DFT results

Ag$_{2}$CdSiSe$_{3}$Te [Cm], +3% biaxial strain in the (100) plane, other dimensions held / r²SCAN (remark: without LO-TO splitting) / highest-frequency Γ mode without LO–TO splitting 374 1/cm
Sc$_{2}$Co$_{3}$Ga [R$\bar{3}$m], -0.5% uniaxial strain along [1-100] / r2SCAN+rVV10 / V/N 13.7 Å3/atom
Sc$_{3}$SiTe$_{2}$ [Immm] / GGA-PBEsol / elastic Debye temperature θ$_{D}$ 341.9 K
A15 V$_{3}$Au [Pm$\bar{3}$n] / r2SCAN+SOC (remark: doubtful: the average over energy may be far from the value at the Fermi level itself, and can even change the other way) / density of states within about 0.2 eV of the Fermi energy 1.621 states/eV per atom
LiFeTi$_{2}$O$_{6}$ [R3] / MACE-MPA-0 (machine-learned potential) (remark: not the ground state) / elastic tensor component C$_{44}$ 46.64 GPa / ν (Hill average) 0.302 / longitudinal wave velocity of the polycrystalline aggregate 7.314 km/s / transverse elastic wave velocity in the polycrystal 3.894 km/s / elastic Debye temperature θ$_{D}$ 593.1 K
SrGeSSe [P4/mmm] / WC / elastic tensor component C$_{33}$ 153.8 GPa / elastic tensor component C$_{44}$ 17.05 GPa / ν (Hill average) 0.270 / longitudinal wave velocity of the polycrystalline aggregate 4.670 km/s / transverse elastic wave velocity in the polycrystal 2.621 km/s / elastic Debye temperature θ$_{D}$ 297.7 K
SrBaO4 [C2/m] / GGA-PBEsol / bulk modulus B$_{0}$ 80 GPa
InGa$_{3}$P$_{3}$As [R3m] / r²SCAN / V/N 22.2 Å3/atom
MnIr [Cmmm] / DFT-LDA (remark: not the ground state) / net magnetic moment μ 0.47 μB/atom
LiBaSeH [P4/nmm] / mBEEF / V/N 23.7 Å3/atom
Ba$_{3}$Ti$_{2}$S$_{6}$ [I4/mmm], +0.5% biaxial strain in the (001) plane / rev-vdW-DF2 / calculated VBM–CBM gap 0.00 eV
Li$_{2}$Ga [Cmcm] / DFT-LDA / ΔE$_{f}$ -0.35 eV/atom; vs observed: formation enthalpy -73.8 kJ/mol (by direct reaction calorimetry)
LiVS$_{3}$ [Cm] / r²SCAN / V/N 22.5 Å3/atom
RhIr$_{2}$Al$_{4}$ [R$\bar{3}$m], on the lattice of RhCo2Al4 / r²SCAN / density of states within about 0.2 eV of the Fermi energy 0.363 states/eV per atom
NiCo$_{3}$ [Pm$\bar{3}$m], on the lattice of MoCo3 / GGA-PBEsol / softest optical mode frequency at q = 0 (negative if unstable) 149.0 1/cm
TiPd [P4/mmm] / HSE / density of states within about 0.4 eV of the Fermi energy 0.809 states/eV per atom / highest phonon frequency at q = 0 for the cell used in the calculation 248.9 1/cm
NaInSnO4 [I-4] / GGA-PBEsol / Voigt–Reuss–Hill shear modulus 12.39 GPa / VRH-averaged elastic modulus E 33.47 GPa / elastic tensor component C$_{11}$ 48.30 GPa / elastic tensor component C$_{12}$ 32.65 GPa / elastic tensor component C$_{13}$ 33.65 GPa
MnCuGa [P6$_{3}$/mmc] / PET-OMat-S (machine-learned potential) / ΔE$_{f}$ -0.08 eV/atom
silicon diselenide (SiSe$_{2}$) [I$\bar{4}$2d] / HSE / calculated E$_{g}$ (direct) 3.540 eV
GaB$_{2}$P$_{3}$ [P3m1] / HSE / calculated VBM–CBM gap 0.71 eV
body-centered cubic lithium, +2.4% uniaxial strain along [001], other dimensions held / HSE / density of states within about 0.2 eV of the Fermi energy 0.403 states/eV per atom / average v$_{F}$ 10.14 10⁵ m/s / E$_{strain}$ 0.327 meV per atom / uniaxial stress (tension positive) 0.301 GPa
Zr$_{4}$NiPd [P4/mmm] / GGA-PBEsol / ΔE$_{f}$ -0.38 eV/atom
Pb$_{6}$S$_{5}$ [C2/m], +2% biaxial strain in the (001) plane, other dimensions held / WC / density of states within about 0.4 eV of the Fermi energy 0.192 states/eV per atom
CsKAuBi [Ama2] / r²SCAN / V/N 40.6 Å3/atom